First-principles data

With HSE, we obtain for VTlTeO6 (Ima2, no. 46) (temperature: 300) a lattice thermal conductivity along c at 300 K by the Boltzmann equation in HSE06 of 1.16 W/(m K).

Calculations on Na3Ti4O8 (sodium titanium oxide) (R-3m, no. 166) with r²SCAN (remark: the magnetic order is undecided) yield a net moment of 0.00 μB/atom.

With DD-r2SCANH with spin-orbit coupling, we obtain for InGeS (P-3m1, no. 164) a calculated band gap of 1.22 eV.

Calculations on zinc-blende GeSi (F-43m) (start: r²SCAN) with GW (G₀W₀@r2SCAN) yield a calculated band gap of 1.25 eV. Measurements on Si0.5Ge0.5 (alloy, amorphous) find an optical gap of 1.45 eV (film, hydrogenated a-Si,Ge:H, about 50 at.% Ge, glow discharge, Tauc plot).

With r²SCAN, we obtain for intermetallic Cr4Ga (R-3m, no. 166) a density of 6.99 g/cm³, an energy above competing phases of 6 meV/atom and a cohesive energy of 3.41 eV/atom.

Calculations on 9R-barium manganite (R-3m, no. 166) with r2SCAN+U yield a net moment of 0.00 μB/atom.

With r²SCAN, we obtain for the (112) surface of Sr4AgHgSnSb (P4/mmm) a surface energy of 0.58 J/m2.

Calculations on intermetallic MoRe (P42/mmc, no. 131) with r²SCAN yield a shear modulus of 131 GPa and a Young's modulus of 347 GPa.

With r²SCAN, we obtain for Li2BaEr4Te6 (R3m) a shear modulus of 21 GPa and a Young's modulus of 56 GPa.

Calculations on ZnS2 (Pa-3) with HSE yield a volume of 17.7 Å³/atom.

With r2SCAN+rVV10, we obtain for the (211) surface of ThS2 (P4/nmm) a surface energy of 0.63 J/m2.

Calculations on Pd2SeS3 (P21) with r²SCAN yield an energy of formation of -0.33 eV/atom.

With r²SCAN, we obtain for chalcopyrite cadmium germanium arsenide an electron-phonon coupling λ with 0.05 holes per atom in r2SCAN of 0.28, a logarithmic mean energy of the phonons that couple with 0.05 holes per atom in r2SCAN of 11.8 meV, a superconducting temperature by anisotropic theory with 0.05 holes per atom in r2SCAN of 0.0 K and a superconducting temperature with 0.05 holes per atom in r2SCAN of 0.0 K.

With HSE, we obtain for BaY2Si3O10 (P21/m) a volume of 13.6 Å³/atom. In experiments on it, the volume is 13.51 Å³/atom (293 K, diffraction).

With r²SCAN, we obtain for an intermetallic Mg2Au(110) slab (P4/nmm, no. 129) a work function of 3.88 eV.

Calculations on Ta2Zn3Al14Si (tantalum zinc aluminum silicide) (R-3m, no. 166) with r²SCAN yield an energy of formation of -0.04 eV/atom.

With r²SCAN, we obtain for Ta3V3C (P4/mmm) an energy of formation of -0.19 eV/atom.

Calculations on Ba2PtSi (barium platinum silicide) (Cmcm, no. 63) with r²SCAN yield a shear modulus of 19 GPa and a Young's modulus of 49 GPa.

With rev-vdW-DF2, we obtain for BF3 (trifluoroborane) (P63/m, no. 176) a density of 2.05 g/cm³ and an energy above competing phases of 6 meV/atom. In the lab, BF3 (phase not stated) shows a density of 1.87 g/cm³ (143 K, solid, relative density).

With r2SCAN+rVV10, we obtain for a Cd2Hg2GeS6(100) slab (Cc, no. 9) a surface energy of 0.45 J/m2.

With r²SCAN, we obtain for Ti3MgBi2Sr2O12 (C2, no. 5) a density of 6.42 g/cm³ and a cohesive energy of 5.74 eV/atom.

With r²SCAN, we obtain for ZnLiBS3 (Cc, no. 9) an electronic permittivity of 4.86, a lowest optical vibration at Γ of 67 cm⁻¹ and a highest vibration at Γ, with the longitudinal shift of 905 cm⁻¹.

With r2SCAN+rVV10, we obtain for the (10-14) surface of Sb2Te (P-3m1) a surface energy of 0.40 J/m2.

Calculations on Sn2LiNaBr3Cl3 (R3, no. 146) with r2SCAN+rVV10 yield a hydrostatic piezoelectric coefficient of 57.9 pC/N, a least principal strain coefficient in a field along the polar axis of 16.4 pC/N and a largest coupling of a shear thickness vibration of 30.6 %.